When MnFeAs in P$\bar{6}$2m (+2% biaxial strain in the (0001) plane) is calculated with GGA-PBEsol, the cell volume per atom is 12.6 Å^3/atom. When unstrained MnFeAs (P-62m) is measured, the volume is 13.38 Å³/atom (diffraction).

We ran GGA-PBEsol on orthorhombic ZnGeN$_{2}$ in Pna2$_{1}$ (+3% biaxial strain in the (001) plane) and found that its longest Ge bond length in the first coordination shell is 1.908 angstrom and its strain perpendicular to the (001) plane is -1.523 %.

We ran GGA-PBE on Pb3GaPO7 in P63mc (remark: doubtful) and found that its orientationally averaged effective hole mass (harmonic average) is 1.410 m_0.

When Ga$_{2}$BSbAs$_{2}$ in P3m1 is calculated with GGA-PBEsol, the ΔH$_{f}$ is -0.05 eV atom⁻¹.

When TiWO$_{5}$ in I4mm is calculated with GGA-PBEsol, the cell volume per atom is 17.4 Å^3/atom.

We ran r2SCAN meta-GGA on SnC in P63mc and found that its cell volume per atom is 16.1 Å^3/atom.

When CuMn2BiSe4 in Cm is calculated with GGA-PBEsol, the net magnetic moment μ is 0.00 μB/atom.

When Bi2YScO6 in P3m1 is calculated with SevenNet-l3i5 (machine-learned potential), the ΔH$_{f}$ is -2.24 eV atom⁻¹.

When FeMnB$_{2}$ in I$\bar{4}$m2 is calculated with MACE-MPA-0 (machine-learned potential), the ΔH$_{f}$ is -0.46 eV atom⁻¹.

When MgSiO$_{3}$ ilmenite is calculated with rigid-ion Morse (force field), the lowest zone-centre optic mode frequency (negative when imaginary) is 194.9 cm^-1.

We ran optB88-vdW on Janus SnSSe and found that its bulk elastic modulus is 34 GPa.

We ran PET-OMat-S+D3(BJ) (machine-learned potential) on Hf$_{2}$SnSiO$_{8}$ in P$\bar{1}$ (-0.5% biaxial strain in the (010) plane) and found that its cell volume per atom is 11.1 Å^3/atom.

When Pb$_{2}$ZrTiO$_{6}$ in P4mm is calculated with revTPSS, the theoretical minimum direct energy gap is 2.816 eV.

We ran GGA-PBE on HfTaNb$_{2}$Si$_{4}$ in Pmmm (at 20 GPa) and found that its mean density of states in a window of roughly ±0.2 eV centred on E$_{F}$ is 0.453 states/eV per atom.

When Sn2STe in P4/nmm (at 3 GPa) is calculated with DFT-LDA (remark: doubtful), the mean density of states in a window of roughly ±0.2 eV centred on E$_{F}$ is 0.084 states/eV per atom.

We ran GW (G₀W₀@PBEsol) on YScInN$_{3}$ in P3m1 (on the lattice of YScGaN3) and found that its theoretical minimum direct energy gap is 2.900 eV.